C3H7BaN3O3S3 (P21/c): calculated and measured properties

Volume: calculated: r2SCAN+rVV10 12.23 Å³/atom | experiment: 12.47 Å³/atom (173 K, diffraction)